Simulation summary

With r2SCAN meta-GGA, we obtain for Ba3Sc2Te2O12 (Pn-3m) a ρ of 5.90 g/cm^3 and a crystal binding energy relative to isolated atoms of 5.39 eV per atom.

Calculations on B2 Cs1 In1 N2 (P-6m2, no. 187) with r2SCAN+rVV10 yield a heat of formation of -0.98 eV per atom.

Calculations on TiO(SO4)·H2O (P-1) with r2SCAN meta-GGA yield a calculated band-gap energy of 3.25 eV.

Calculations on the (010) surface of InGaF4 (Pnma) with r2SCAN meta-GGA yield a surface energy σ of 0.09 J/m2.

With r2SCAN meta-GGA, we obtain for Cu1 In2 Pt2 Sb1 Zr3 (I-4m2, no. 119) a ρ of 9.42 g/cm^3, an energy relative to the most stable decomposition products of 20 meV per atom and a crystal binding energy relative to isolated atoms of 5.24 eV per atom.

Calculations on copper tin arsenide (CuSn2As3) (I-4m2, no. 119) with r2SCAN+rVV10 yield a ρ of 5.71 g/cm^3, an energy relative to the most stable decomposition products of 60 meV per atom, a crystal binding energy relative to isolated atoms of 3.41 eV per atom and a DOS(E_F) of 0.11 per eV per atom.

With r2SCAN meta-GGA, we obtain for N27 O9 Zr32 (P3m1, no. 156) a magnetization M of 0.00 μB/atom.

With r2SCAN meta-GGA, we obtain for the (201) surface of Sc2Pt2SnSb (P-4m2) a surface energy σ of 1.48 J/m2.

With r2SCAN+U, we obtain for lithium iron chromium oxide (Li2FeCrO4) (Imma, no. 74) a magnetization M of 0.25 μB/atom.

With r2SCAN meta-GGA, we obtain for intermetallic FeCo7 (Fm-3m, no. 225) a heat of formation of -0.01 eV per atom.

Calculations on the (100) surface of Be2 Cl1 P1 (Pna21, no. 33) with r2SCAN meta-GGA yield a surface energy σ of 0.36 J/m2.

With an optimally tuned hybrid (PBE-based), we obtain for cesium bismuth oxide (Cs3BiO3) (P213, no. 198) a tuned short-range Hartree–Fock exchange fraction of 20.9 % and a second central moment of the Wannier function used in the tuning procedure of 2.90 Å².

With r2SCAN meta-GGA, we obtain for the (001) surface of LiAlGeO4 (P4122) an IP of 6.64 eV.

Calculations on Na2 O12 Rh1 Sc1 Si4 (P2/c, no. 13) with r2SCAN meta-GGA yield a ρ of 3.75 g/cm^3, an energy relative to the most stable decomposition products of 5 meV per atom and a crystal binding energy relative to isolated atoms of 5.97 eV per atom.

Calculations on silver tin fluoride (Ag2SnF8) (C2/m, no. 12) with r2SCAN meta-GGA yield an elongation of the equilibrium crystal habit of 1.32, a flatness of the equilibrium crystal shape of 1.62, a surface area fraction of the dominant form on the equilibrium crystal shape of 40 %, an average surface energy of the equilibrium crystal shape of 0.27 J/m2 and an energy of formation for a particle 5 nanometres in size of -1.873 eV per atom.

Calculations on HfZr3TiTcSe12 (P1) with r2SCAN+rVV10 yield a magnetization M of 0.00 μB/atom.

With r2SCAN meta-GGA, we obtain for the (10-10) surface of Ti3MoC4 (P63/mmc) a workfunction of 3.90 eV.

Calculations on the (001) surface of silver copper tantalum telluride (AgCu2TaTe4) (P-42m, no. 111) with r2SCAN meta-GGA (remark: may be polar) yield a surface energy σ of 0.45 J/m2.

Calculations on Hf5Tl2B8 (P-6m2) with r2SCAN meta-GGA yield a V/N of 12.6 Å3/atom.

Calculations on Cu2 O4 Si1 Zn1 (Pc, no. 7) with r2SCANh yield a V/N of 11.1 Å3/atom.

Calculations on the (001) surface of D0a Cu3Al with r2SCAN meta-GGA (remark: on (001), C next to Cu, O to Al and Cu) yield a r2SCAN activation energy for dissociation of adsorbed CO2 of 0.76 eV, an activation barrier E_a for dissociative adsorption of CO2(g) calculated with the r2SCAN functional of 0.65 eV, a r2SCAN energy of CO2 fragments coadsorbed on neighboring sites of -0.01 eV and a TS energy for CO2 bond scission calculated with the r2SCAN meta-GGA of 0.65 eV.

With r2SCAN meta-GGA, we obtain for intermetallic Ni2Pd2Pt (R-3m, no. 166) a V/N of 13.7 Å3/atom.

Calculations on F2 Mg3 N2 O2 Se6 Y6 (P-1, no. 2) with r2SCAN+rVV10 yield a rigidity modulus of 44 GPa and a Young's modulus of 112 GPa.

Calculations on anti-bixbyite Be3N2 with r2SCAN meta-GGA yield a heat of formation of -1.22 eV per atom. When it is measured, the formation enthalpy is -588.27 kJ/mol (cubic, 298.15 K).

Calculations on Br7 H2 Mg3 Rb3 (Cmcm, no. 63) with r2SCAN+rVV10 yield a V/N of 28.4 Å3/atom.

With r2SCAN+rVV10, we obtain for lithium bismuth sulfide (LiBiS2) (R-3m, no. 166) a calculated smallest valence-to-conduction band separation at the same k-point of 1.71 eV.

With r2SCAN, against HSE06's band edges, we obtain for a P-on-S substitution (P_{S}) in lithium zinc indium sulfide (LiZn3InS5) (P1, no. 1) a donor ionization energy of 2.09 eV, an E_A − E_V of 1.34 eV and an energy separation between the deepest defect level and the nearest band edge of 1.34 eV.

With r2SCAN, against HSE06's band edges, we obtain for interstitial H in BaHfSi3O9 (P-6c2) a donor ionization energy of 2.31 eV, an E_A − E_V of 4.17 eV, an energy separation between the deepest defect level and the nearest band edge of 2.31 eV and a formation energy of H_i⁺ at the VBM relative to H2 gas of -2.01 eV.

With HSE06 hybrid DFT, we obtain for calcium titanium oxide (CaTiO3) (R3c, no. 161) a calculated band-gap energy of 4.38 eV. Experimentally, CaTiO3 (Pnma) has a band gap of 3.24 eV (powder, diffuse reflectance).

With r2SCAN meta-GGA, we obtain for the (0001) surface of lead zirconium nitride (Pb4Zr9N6) (R-3m, no. 166) (remark: on (0001), next to Pb) an activation barrier E_a for dissociative adsorption of H2O(g) calculated with the r2SCAN functional of 1.87 eV, a r2SCAN activation energy for dissociation of adsorbed H2O of 1.97 eV, a TS energy for H2O bond scission calculated with the r2SCAN meta-GGA of 1.87 eV and a r2SCAN energy of H2O fragments coadsorbed on neighboring sites of 1.56 eV.

Calculations on lead titanium oxide (Pb2TiO4) (P42/mbc, no. 135) with r2SCAN meta-GGA yield a heat of formation of -2.16 eV per atom.

Calculations on the (041) surface of Ge1 Si1 Zr1 (Cmcm, no. 63) with r2SCAN meta-GGA yield a workfunction of 4.61 eV.